DFT results

Q: What does GGA-PBE give for As2BGa (R3m) (biaxially strained by +1.5% in the (0001) plane)?
A: The calculated lowest direct band-gap energy E_dir is 0.159 eV.

Task: estimate the revPBE result for trirutile-type magnesium ditantalate (at 8 GPa).
Answer: calculated lowest direct band-gap energy E_dir 3.092 eV
As measured, MgTa2O6 (P42/mnm) has an optical gap of 4.28 eV (at an unstated temperature, from the absorption edge in transmission, on a single crystal).

Q: What does GGA-PBEsol give for wurtzite CdS (P63mc) (+2% biaxial strain in the (0001) plane)?
A: The calculated lowest direct band-gap energy E_dir is 1.033 eV.
Measurements on unstrained CdS (greenockite, P63mc) find a band gap of 2.4 eV.

Q: What does GGA-PBE give for Cd2MgS4Zn (P3m1) (ε_[11-20] = -3.6%, uniaxial)?
A: The calculated lowest direct band-gap energy E_dir is 1.518 eV.

Q: What does GLLB-SC give for CdMgSe2 (P6_3mc) (in the MgZnSe2 lattice)?
A: The calculated lowest direct band-gap energy E_dir is 2.866 eV.

Task: estimate the PBE+D4 result for In6GaAlN8 (P3m1) (-4.5% uniaxial strain along [0001]).
Answer: calculated lowest direct band-gap energy E_dir 0.485 eV

Q: What does HSE06@PBE give for NaNbSe2 (P6_3/mmc)?
A: The calculated lowest direct band-gap energy E_dir is 1.590 eV.

Q: What does optB88-vdW give for hexagonal chromium disilicide (+2.4% uniaxial deformation along [0001], cell otherwise fixed)?
A: The calculated lowest direct band-gap energy E_dir is 0.657 eV.
Experiment gives unstrained CrSi2 (P6222) a smallest direct gap of 0.67 eV (optical absorption).

Task: estimate the HSE03 result for Mg2O6SiSn (R3) (in the Mg2GeSiO6 lattice).
Answer: calculated lowest direct band-gap energy E_dir 5.717 eV

Q: What does HSE06@PBE give for N4Sn2Zr (R3m)?
A: The calculated lowest direct band-gap energy E_dir is 1.991 eV.

Task: estimate the GW (G₀W₀@PBE) result for RbCl (rubidium chloride) (P6_3/mmc).
Answer: calculated lowest direct band-gap energy E_dir 7.516 eV
In the lab, RbCl (NaCl structure, Fm-3m) shows a band gap of 8.5 eV.

Q: What does GW (G₀W₀@PBE) give for BrCsI2Sn perovskite (P4/mmm)?
A: The calculated lowest direct band-gap energy E_dir is 0.641 eV.
In the lab, BrCsI2Sn (alloy, Pm-3m) shows a band gap of 1.37 eV (film, optical absorption onset).

Task: estimate the B3LYP result for Ba2NbO6Sc (P4/mmm) (ε_[110] = +1%, uniaxial).
Answer: calculated lowest direct band-gap energy E_dir 2.278 eV

Task: estimate the HSE result for Cs2TlGaF6 (Fm-3m).
Answer: calculated lowest direct band-gap energy E_dir 6.419 eV

Task: estimate the PBE+D3(BJ) result for GaIn3Se2Te2 (P3m1) (biaxially strained by -0.5% in the (0001) plane).
Answer: calculated lowest direct band-gap energy E_dir 0.316 eV

Task: estimate the HSE03 result for MoSe3TeW (P3m1).
Answer: calculated lowest direct band-gap energy E_dir 1.651 eV

Q: What does LDA give for Mg4SiGe (R-3m)?
A: The calculated lowest direct band-gap energy E_dir is 0.849 eV.

Q: What does PBE0+D3(BJ)-ATM give for beta-carborundum?
A: The calculated lowest direct band-gap energy E_dir is 6.461 eV.
When SiC (F-43m) is measured, the smallest direct gap is 6.0 eV (3C, 298 K).

Q: What does GW (G₀W₀@PBE) give for cubic BaTiO3 (Pm-3m) (-1% uniaxial strain along [111])?
A: The calculated lowest direct band-gap energy E_dir is 3.013 eV.
In the lab, unstrained BaTiO3 (Pm-3m) shows a band gap of 3.41 eV (thermal gap from high-temperature equilibrium conductivity (above 600 C), conductivity minimum vs PO2).

Task: estimate the MS2 result for AlGaIn2O6 (R3) (in the Sc2GaAlO6 lattice).
Answer: calculated lowest direct band-gap energy E_dir 2.957 eV

Task: estimate the PW91 result for Cs2HfI6 (Fm-3m).
Answer: calculated lowest direct band-gap energy E_dir 2.100 eV

Q: What does GGA-PBEsol give for a two-dimensional structure of GaInS2 (biaxial strain ε_∥ = +2%)?
A: The calculated lowest direct band-gap energy E_dir is 1.759 eV.

Q: What does GGA-PBEsol give for half-Heusler BiNiSc (biaxially strained by -0.8% in the (001) plane)?
A: The calculated lowest direct band-gap energy E_dir is 1.054 eV.

Q: What does HSE06@PBE give for pyrochlore yttrium hafnate (Fd-3m)?
A: The calculated lowest direct band-gap energy E_dir is 4.934 eV.

Task: estimate the GGA-PBEsol result for a sheet of SnBiSbSe4.
Answer: calculated lowest direct band-gap energy E_dir 0.775 eV

Q: What does LDA give for CaHf2O6Sr (P4/mmm)?
A: The calculated lowest direct band-gap energy E_dir is 3.634 eV.

Q: What does HSE give for WCl6 (tungsten(VI) chloride) (Im-3m) (biaxially strained by -0.5% in the (001) plane)?
A: The calculated lowest direct band-gap energy E_dir is 2.778 eV.

Q: What does GGA-PBE give for C3Si5 (C2/c)?
A: The calculated lowest direct band-gap energy E_dir is 0.422 eV.

Task: estimate the HSE result for GeO8Si3 (C2) (biaxially strained by -0.8% in the (001) plane).
Answer: calculated lowest direct band-gap energy E_dir 6.955 eV

Q: What does GW (G₀W₀@PBE) give for fluorite magnesium difluoride (Fm-3m)?
A: The calculated lowest direct band-gap energy E_dir is 10.64 eV.
In experiments on MgF2 (P42/mnm), the optical gap is 11.8 eV (single crystal).

Task: estimate the HSE06@PBE result for Mg3Zn5O8 (Pm).
Answer: calculated lowest direct band-gap energy E_dir 3.394 eV

Task: estimate the HSE result for BaZrO3 (BZO) (Pm-3m) (in the BaMoO3 lattice).
Answer: calculated lowest direct band-gap energy E_dir 5.089 eV
Experimentally, unstrained BaZrO3 (cubic perovskite, Pm-3m) has a smallest direct gap of 5.3 eV (Gamma-Gamma).